According to PET-OMat-S (machine-learned potential), In3MgBa4 (R-3m) has an atomic volume of 40 A^3/atom.
According to PBEsol, AlAg (Cmmm) has a spectral reflectance at 589 nm of 61.52 %, a n at 589 nm of 2.344, an extinction coefficient k at 589 nm of 3.631, a n at 193 nm of 0.785 and an extinction coefficient k at 193 nm of 1.435.
At the PET-MAD-S 1.6 (machine-learned potential) level, ZnIr7 (Fm-3m) shows a min. optical phonon freq. at Γ (imag. as negative) of 81.91 cm^-1.
At the HSE06+D3(BJ) level, CBr2Se4 (Pna21) (under 1 GPa) shows a theoretical min. direct gap of 2.219 eV.
At the PBEsol level, V2NbP (Cmcm) (ε_biax = -2% in the (001) plane) shows an atomic volume of 13 A^3/atom.
According to MACE-MPA-0 (machine-learned potential), Cu2AgIr3 (P3m1) has an atomic volume of 14 A^3/atom.
At the PBEsol level, Mg2SSe (P3m1) shows a theoretical band gap Eg of 2.7 eV.
At the PBEsol level, Ni4Au5 (C2/m) (constrained to the Pt5Ni4 lattice) shows a DOS near EF (about ±0.2 eV) of 1.222 states/eV per atom and a maximum spin magnetic moment on a single atom of 0.176 μB.
At the CHGNet 0.3.0 (machine-learned potential) level, CrMn2ZnO6 (R3) (ε_biax = -0.75% in the (0001) plane) shows an atomic volume of 10 A^3/atom.
According to rVV10, COSe (R3m) (+4.5% (10-10) biaxial strain, out-of-plane dimension fixed) has an electron band mass of 1.37 m_e.
According to PET-OMat-S (machine-learned potential), Pd9Fe2Hf (P4/mmm) (remark: without LO-TO splitting) has a highest phonon wavenumber at q = 0 (without LO–TO splitting) of 204 cm^-1.
At the PBEsol level, ZnBa2SeO6 (Fm-3m) (remark: doubtful) shows a GH of 60.36 GPa, an E_VRH of 157.2 GPa, a Poisson's ratio (Hill) of 0.302, a speed of sound (longitudinal, polycrystalline) of 5.582 km s⁻¹, a vt (polycrystal) of 2.974 km s⁻¹ and a Debye temperature from elastic constants of 425.9 K.
According to r2SCAN+rVV10, FePS4 (C2/m) has a formation energy of -0.4 eV per atom.
According to HSE06, TaN (P63/mmc) (under 1.5 GPa) has a DOS near EF (about ±0.2 eV) of 0.169 states/eV per atom and an avg. Fermi velocity vF of 6.642 10⁵ m/s.
According to PBEsol, ZrBiLaBaO6 (R3) has an electron band mass of 1.01 m_e.
At the HSE06 level, Sr3MoO6 (C2/m) (at 5 GPa) shows a unit-cell parameter a of 9.930 Å, a b-axis lattice constant of 5.795 Å, a cell parameter along the c axis of 5.917 Å, a crystal density of 5.323 g/cm³, a mean NN distance of 2.064 Å and a shortest center-to-vertex distance in the O coordination polyhedron of 1.901 Å.
According to HSE06, HfCa3Sr3O8 (C2/m) has a theoretical min. direct gap of 5.508 eV.
At the r2SCAN level, AgMn3Ti8 (P4/mmm) shows a unit-cell parameter a of 3.002 Å, a cell parameter along the c axis of 20.16 Å, a crystal density of 5.990 g/cm³ and a mean NN distance of 2.615 Å.
At the PBEsol level, InZnPd4Sc2 (C2) shows an atomic volume of 16 A^3/atom.
According to r2SCAN, orthorhombic Bi2Se3 (Pnma) has a unit-cell parameter a of 12.33 Å, a b-axis lattice constant of 4.137 Å, a cell parameter along the c axis of 11.63 Å, a crystal density of 7.329 g/cm³, a mean NN distance of 2.770 Å and a shortest center-to-vertex distance in the Se coordination polyhedron of 2.715 Å. Measurements on Bi2Se3 (Pnma) find a = 11.83, b = 4.09, c = 11.62 Å (diffraction, on the paper's own axes). Measurements on Bi2Se3 (tetradymite, R-3m) find a density of 7.51 g/cm³.
At the ωB97X level, CdCN2 (R-3m) (ε_biax = -0.8% in the (0001) plane) shows a theoretical min. direct gap of 8.410 eV.
At the r2SCAN+rVV10 level, MnTe2 (Cmce) (ε_biax = -1.6% in the (001) plane) shows a net magnetization of 1.0 μ_B/atom.
At the HSEsol level, Pd2FeZr (I4/mmm) shows a vt (polycrystal) of 2.597 km s⁻¹ and a Debye temperature from elastic constants of 347.2 K.
At the MS-PBEl level, SnGaTi4 (P-6m2) (ε_biax = +1% in the (0001) plane) shows a theoretical band gap Eg of 0.0 eV.